Calculations on AlInBi4Se8 (space group P2/m) (-1% uniaxial strain along [100]) with r2SCAN-L yield a theoretical band gap Eg of 0.00 eV.
With optB86b-vdW, we obtain for ScIr2Ga (space group No. 225) a νH of 0.296, a polycrystalline longitudinal sound velocity of 4.938 km s⁻¹, a speed of sound (shear waves, polycrystal) of 2.655 km s⁻¹ and an elastic-constant Debye temperature TD of 357.4 K.
Calculations on C20H10N2 (space group No. 2) (at p = 4.5 GPa) with PBEsol+D3 yield a mean atomic volume of 8.1 Å³/atom. Experimentally, C20H10N2 (P-1) at ambient pressure has a volume of 10.24 Å³/atom (100 K, diffraction).
With r2SCAN+rVV10, we obtain for AuCl3 (space group P21/c) a threshold energy for strong absorption (10 per micrometer) of 1.869 eV, a reflectance at 589 nm of 29.19 %, an index of refraction at 589 nm of 2.924, an extinction coefficient at 589 nm of 1.059, an index of refraction at 193 nm of 1.780 and an extinction coefficient at 193 nm of 0.509.
Calculations on Ti3PtS4Te4 (space group No. 10) (using the Hf3PtS4Te4 cell parameters) with v2-sregTM yield a density of states within about 0.4 eV of the Fermi energy of 0.426 states/eV per atom.
With DFT-LDA, we obtain for UFeS3 (space group No. 63) a formation energy per atom of -1.13 eV/atom.
With MS0, we obtain for MgScTa (space group No. 107) a formation energy per atom of 0.15 eV/atom.
Calculations on PtS2 (space group No. 186) with DFT-LDA yield a conduction-band effective mass of 0.26 mₑ.
With r²SCAN, we obtain for Ag5Zn3 (space group No. 10) an elastic-constant Debye temperature TD of 229.9 K.
With DD-PBE0, we obtain for PtN2O2 (space group No. 166) (uniaxial strain ∥ [1-100]: +2.4%) a theoretical smallest valence-to-conduction band gap at the same k-point of 3.800 eV and a 50th-percentile optical transition energy of 7.093 eV.
Calculations on Cr2GaC MAX phase with DFT-LDA yield a density of states within about 0.2 eV of the Fermi energy of 0.851 states/eV per atom.
With r²SCAN, we obtain for CuInSb (space group No. 107) (using the AgInSb cell parameters) a density of states within about 0.2 eV of the Fermi energy of 0.444 states/eV per atom.
Calculations on CdZrF6 (space group Cmme) with mBJ yield a hole effective mass mh* harmonically averaged over directions of 3.106 mₑ and a 50th-percentile optical transition energy of 11.69 eV.
With MACE-MPA-0+D3(BJ) (machine-learned potential), we obtain for Ba3Ga3Si2SbO14 (space group No. 150) a formation energy per atom of -2.68 eV/atom.
With AM05, we obtain for Ag2PbSnO4 (space group No. 187) (at p = 3 GPa) (remark: doubtful: the gap is so narrow that the bands may be crossed or inverted) a theoretical smallest valence-to-conduction band gap at the same k-point of 0.443 eV.
With r²SCAN, we obtain for Pb4S3Te (space group C2/m) (+0.75% uniaxial strain along [100]) a conduction-band effective mass of 0.17 mₑ.